DFT results

[DFT-r2SCAN] GeSi₃C₃Sn (No. 38), boron incorporated on the carbon sublattice (BC) (4-fold site), 1/12 substitution: a-axis lattice constant = 3.318 Å, cell length b = 6.921 Å, lattice parameter c = 9.855 Å, average distance from the impurity site to the 2 nearest atoms = 1.945 Å, volume change per atom = 0.944 %
[DFT-PBEsol] ZnCa₂NAs (No. 123), tin incorporated on the arsenic sublattice (SnAs), 1/6 substitution: energy of substitution = 1.27 eV
[DFT-PBEsol] cubic ceric oxide, tungsten incorporated on the cerium sublattice (WCe), 1/16 substitution: energy of substitution = 6.15 eV
[DFT-HSE06] Al₄Ga₆ScYN₁₂ (No. 5): median photon energy of the optical transitions = 8.401 eV
[DFT-PBEsol] Pt3Ni5 (P4/mmm): lowest zone-center optical phonon frequency (negative if imaginary) = 63.89 cm^-1
[r2SCAN+rVV10] C14 Co₂Ta (No. 194), manganese incorporated on the tantalum sublattice (MnTa), 1/12 substitution: DOS near E_F (about ±0.4 eV) = 1.159 states/eV per atom, spin polarization around the Fermi energy = -17.89 %, total spin magnetic moment of the cell = 40.53 μB, largest local spin magnetic moment μ_spin = 3.637 μB
[DFT-PBEsol] Ni₃Pt₂Co₂ (101) (No. 139), 7.8 Å thick: DOS near E_F (about ±0.2 eV) = 1.425 states/eV per atom, spin polarization around the Fermi energy = -61.43 %, largest local spin magnetic moment μ_spin = 1.946 μB
[DFT-PBEsol] Al₅Ag (10-10) (No. 164), 5.0 Å thick: surface energy σ = 0.97 J m-2
[DFT-PBEsol] PtCu5Zn6 (Immm): calculated bandgap = 0.00 eV
[DFT-PBEsol] Al₄NiRh₅ (No. 123): polycrystalline transverse sound velocity = 3.446 km s⁻¹, elastic-constant Debye temperature T_D = 487.5 K
[HSE03] MnRaSbF (100) (No. 129), 9.0 Å thick (remark: not the ground state; doubtful: this k-mesh is coarse for a metal): workfunction = 2.50 eV
[r2SCAN+SOC] Pb2CdS3 (Cmcm), (001) surface, 8.7 Å film (remark: doubtful: it includes the strain energy of another functional's geometry): surface energy σ = 0.26 J m-2
[PET-OMat-S (machine-learned potential)] Ga₂RuFe₃ (No. 1): K_0 = 129 GPa
[DFT-HSE06] Al₅Ag₂Ni (11-20) (No. 160), 7.1 Å thick: calculated bandgap = 0.00 eV
[DFT-r2SCAN] MgB (No. 166), neutral boron self-interstitial (Bᵢ), simulation box of 52 atoms: maximum atomic displacement in the host lattice = 0.042 Å
[DFT-r2SCAN] SnIr (No. 164), sodium incorporated on the tin sublattice (NaSn), 1/18 substitution: DOS near E_F (about ±0.4 eV) = 0.404 states/eV per atom
[SOGGA] CuPt₇Ca₂P₃ (No. 119): DOS near E_F (about ±0.4 eV) = 0.451 states/eV per atom
[DFT-PBEsol] NbSiSb (100) (No. 129), 7.3 Å thick: DOS near E_F (about ±0.2 eV) = 0.644 states/eV per atom
[mBEEF] CrSbSe3 (Pnma), Zn substituting for Cr, 1 in 8 (remark: doubtful: it includes the strain energy of another functional's geometry): energy of substitution = 1.69 eV
[r2SCAN+rVV10] Ga₃In₄Sb₇ (No. 8), neutral antimony antisite on the gallium site (SbGa) (site 1 of 3), simulation box of 42 atoms (remark: doubtful): total spin magnetic moment of the cell = 0.444 μB, largest local spin magnetic moment μ_spin = 0.067 μB
[DFT (LDA)] defect chalcopyrite manganese selenogallate, germanium incorporated on the gallium sublattice (GeGa) (site 2 of 2), x_Ge = 10%: calculated width of the largest electronic gap close to E_F = 0.411 eV, calculated HOMO-LUMO energy gap ΔE_HL = 0.267 eV [measured: undoped MnGa2Se4 (defective chalcopyrite, I-4): band gap 2.67 eV (single crystal, 0 K, temperature-dependent optical absorption)]
[r2SCAN+D3(BJ)-ATM] VTaGe (010) (No. 62), 5.1 Å thick: DOS near E_F (about ±0.2 eV) = 0.621 states/eV per atom, spin polarization around the Fermi energy = 31.96 %, largest local spin magnetic moment μ_spin = 1.943 μB
[HISS] Ti₃B₃N (001) (No. 63), 4.5 Å thick: calculated bandgap = 0.00 eV
[PBEsol+DMFT] MoOICl₃ (No. 1): maximum long-time d-shell magnetic moment in the paramagnetic phase = 0.000 μB, largest instantaneous d-shell magnetic moment = 1.681 μB